Computed values

We ran r²SCAN+rVV10 on the etch step CH2F2(g) → CH2F (on 1 Hf and 1 O) + F (on 1 Hf) (CH2F2 breaking its C-F bond) on clean amorphous HfO₂ surface (lateral cell area of 1.19 nm²) (remark: not checked against measurements; one patch of a glass that a learned potential made) and found that its activation barrier relative to the adsorbed state is 0.67 eV, its relative energy of the transition state, with the separated reactants as zero is -0.30 eV and its reverse activation energy is 2.76 eV.

We ran r²SCAN-D4/SMD//B3LYP-D4 on the wet chemical oxidation of the Si-Ge bond in SiGe (cluster model SiH(SiH₃)₂-GeH₃) by aqueous H₂O₂ (stepwise oxidation mechanism, 3 additional explicit waters, etchant concentration 1 mol/L) (remark: this method missed its lab check; in ωB97M-V/SMD it lies below a neighboring minimum, so is no barrier from that side) and found that its free energy of activation from the separated reactants to the first transition state at 25 °C (Si–O bond formation with 2 hydrogen transfers) is 84.0 kJ/mol.

We ran r²SCAN+rVV10 on a (100) superlattice of anatase TiO2 and GeO2 (1 and 1 cation planes in turn, stress-free, space group P21/m, the ideal anatase cell's axes) (remark: not checked against measurements) and found that its length of lattice vector a is 3.694 Å, its cell parameter along the b axis is 3.735 Å, its c is 9.471 Å, its Vf.u. is 32.66 Å3 and its maximum angular distortion of the unit cell from 90° is 0.2 °.

We ran harmonic transition-state theory on optB88-vdW//rev-vdW-DF2 on the reaction SiH3Cl* → SiH2Cl* + H* on Si-terminated CoSi2(111) precovered with 5.4 SiCl per nm² (simulation cell of 1.12 nm² in the surface plane) (remark: the same calculation in rev-vdW-DF2 missed its lab check on clean surfaces' barriers; any barrier to entering the layer is left out; DFT didn't follow the whole path) and found that its log10 of the reactive uptake coefficient at 300 °C, excluding site blocking by the layer is -5.7.

We ran LDA on polar orthorhombic ZrO₂ whose cation sites are 6.25% Gd and 3.12% Si, with 1.56% of the O sites vacant to compensate (unstressed, one Zr₂₉Gd₂SiO₆₃ SQS, uniform polarization inversion, polar → tetragonal → reversed polar) (remark: the same calculation in r2SCAN+rVV10 missed its lab check; real films switch at far lower fields) and found that its ideal coercive field from the steepest point of the switching energy profile, forward is 12.5 MV/cm and its Ec,int from the path's maximum slope, backward direction is 9.8 MV/cm.

When an N atom (in NH; bonded to H, and to N and Si of the surface) of reacted NH (turned into H3N2 (with NH2 from the slab, on Si)) on β-Si₃N₄(0001) termination carrying 6.0 NH₂ + 6.0 NH per nm² (0.67 nm⁻² coverage) is calculated with r²SCAN+rVV10 (remark: other products may be lower), the N–H bond length is 1.02 Å, the N–N_surf bond length is 1.43 Å, the bond length between adsorbate N and surface Si is 1.74 Å and the height relative to the topmost heavy atom of the surface before adsorption is 0.1 Å.

We ran PBE0-D3(BJ)//ωB97X-D3(BJ) on the reaction PHCl(g) + e⁻ → PCl⁻(g) + H(g) (remark: not checked against measurements) and found that its 0 K thermochemical limit for the reaction is 1.88 eV.

We ran ωB97X-D3(BJ) on the gas-phase protolysis Pt(acac)2 + N2H4 → Pt(NH2NH)(acac) + Hacac (Hacac: acetylacetone (enol), acac: acetylacetonate) and found that its newly formed Pt–N bond distance in product 1 is 2.00 Å, its Mayer bond order between the newly bonded Pt and N atoms in the first product is 1.54, its Hirshfeld partial charge on the Pt atom of the first product is 0.24 e, its newly formed H–O bond distance in product 2 is 1.01 Å and its Mayer bond order (MBO) of the newly formed H–O bond in the second product is 0.86.

We ran r²SCAN+rVV10 on Sc-doped tetragonal (P42/nmc) HfO₂ with Sc on 6.25% of cation sites and compensating vacancies on 1.56% of O sites (stress-free, Hf₃₀Sc₂O₆₃ SQS supercell, one configuration) and found that its density (ρ) is 10.209 g cm⁻³ and its effective polar-mode frequency is 160 cm⁻¹.

We ran PBEsol + Landauer transport on the Σ77 (8-23)[11-2] symmetric tilt grain boundary in CsCl-type RhAl (remark: the same calculation in r2SCAN missed its lab check on pure metals' clean boundaries) and found that its areal resistance is 2.72 fΩ m², its mean reflection coefficient for electrons is 55.1 % and its area-normalised Landauer conductance, G/A is 0.2027 ×10¹⁵ S/m².

When an F atom (bonded to Al of the surface) of reacted hexafluorobutadiene (split into 2 × F (on Al) and C4F4 (on Al and Ni)) on bare NiAl (110) substrate (1.08 nm⁻² coverage) is calculated with PBEsol ΔSCF on r²SCAN+rVV10 geometries (remark: its lab check passed, but had no case like this; other products may be lower), the F 1s core-electron binding energy (CEBE) from EF on a scale anchored to one measured line is 683.37 eV.

When the gas-phase reaction BF3 → BF2 + F is calculated with CCSD(T)//PBE0-D3(BJ) (remark: not checked against measurements), the enthalpy of reaction at 298 K is 710.5 kJ/mol.

We ran ωB97M-V/SMD//B3LYP-D4 with no outer waters on [Zn(C₇H₆N₂)(OH)(H₂O)₂]+ in aqueous media (tetrahedral, singlet, ligand bound by 1 ring N, protonated at ring N; ligand, in any protonation state: benzimidazole) and found that its E(HOMO) is -9.076 eV, its E_LUMO (possibly a diffuse state) is 0.416 eV, its continuum solvation energy is -334.2 kJ/mol and its total dipole moment (COM origin) is 14.12 D.

When interstitial-type O defect near the boundary of non-crystalline SiO₂ on non-crystalline InGaZnO₄ (host a-InGaZnO₄, depth from interface 2: 1.1 Å, bonded neighbors: 3 In at q = +2, 1 Ga and 2 Zn at q = -2, Fermi level: VBM of a-InGaZnO₄, reservoir: O₂ molecules) is calculated with HSE06 (remark: one site in one model; the defect moves or rebonds away from this site; not converged with the cell's size; not checked against measurements), the E_f (q = +2) is -1.01 eV.

We ran LAK on r²SCAN geometries on an O atom (bonded to 1 In and 2 Zn; 3.59 Å from the defect) at interstitial H (charge -1; as H on metal; nearest metals Zn at 1.6 Å, In at 1.9 Å, Zn at 2.7 Å, Zn at 2.8 Å and Zn at 2.8 Å) in amorphous In-Zn mixed oxide with a molar In-to-Zn ratio of 1:2 (remark: such values missed their lab check; a learned potential made the glass; the structure isn't a minimum in HSE06; usually not the lowest form at this charge; the sign means little, as η is near 1) and found that its ¹⁷O quadrupolar coupling constant C_Q is -1.70 MHz.

When F atom loss from gaseous CH₂FCHF₂ to form CH₂FCHF (parent molecule: 1,1,2-trifluoroethane) is calculated with ωB97M-V//ωB97X-D3(BJ) (remark: not checked against measurements), the BDE at 0 K is 5.06 eV.

We ran ωB97M-V//ωB97X-D3(BJ) on the gas-phase reaction e + SnF₄(PH₃) → PH₃⁺ + SnF₄ + 2e (remark: not checked against measurements) and found that its 0 K thermochemical limit for the reaction is 10.38 eV.

We ran HSE06 on r²SCAN+rVV10 geometries on monoclinic (P21/c) ZrO2 with Sr on 6.25% of the cation sites and compensating vacancies on 3.12% of the O sites (clamped to the polar phase's (001) plane at +2% biaxial strain, in its own lowest orientation, one quasi-random Zr30Sr2O62 cell) (remark: not checked against measurements; the monoclinic phase is strongly distorted) and found that its theoretical band gap (counting any defect levels) is 4.94 eV.

When a B atom (in B2H5; bonded to 3 H and B, and to 2 Mo of the surface) of reacted B2H6 (split into B2H5 (on Mo) and H (on Mo)) on bare (110)-oriented molybdenum surface (0.89 nm⁻² coverage) is calculated with PBEsol ΔSCF on r²SCAN+rVV10 geometries (remark: its lab check passed, but had no case like this; other products may be lower), the B 1s core-electron binding energy (CEBE) from EF on a scale anchored to one measured line is 188.92 eV.

We ran r²SCAN-D4//ωB97X-D3(BJ) on the gas-phase dissociative electron attachment e⁻ + EtSH → CH2SH⁻ + CH3 (parent molecule: ethanethiol) (remark: not checked against measurements) and found that its 0 K thermochemical limit for the reaction is 2.76 eV.

When wurtzite-structure ZnO with 25% of its cation sites occupied by Cd (stress-free, Zn₃₆Cd₁₂O₄₈ SQS supercell, one configuration) is calculated with r2SCAN (remark: the same calculation in r2SCAN+rVV10 missed its lab check), the optical dielectric constant normal to the c-axis is 4.95 and the out-of-plane optical dielectric constant (parallel to c) is 4.97.

As measured, AlPt2 (Pmma) has a formation enthalpy of -264 kJ/mol (quoted from the de Boer 1988 and Pretorius 1991 compilations). We ran RPBE//rev-vdW-DF2 on AlPt₂ (space group Pnma) and found that its E_form is -0.84 eV/atom.

We ran r2SCAN on wurtzite-structure GaN with 8.33% of its cation sites occupied by Yb (stress-free, Ga₄₄Yb₄N₄₈ SQS supercell, one configuration) (remark: not checked against measurements) and found that its static dielectric constant perpendicular to c at fixed strain is 9.94 and its low-frequency dielectric constant for E ∥ c, clamped cell is 11.31.

We ran PBE0-D3(BJ)//ωB97X-D3(BJ) on the gas-phase electron-impact dissociative ionization AlHI + e⁻ → I⁺ + AlH + 2e⁻ (remark: not checked against measurements) and found that its 0 K thermochemical limit for the reaction is 12.75 eV.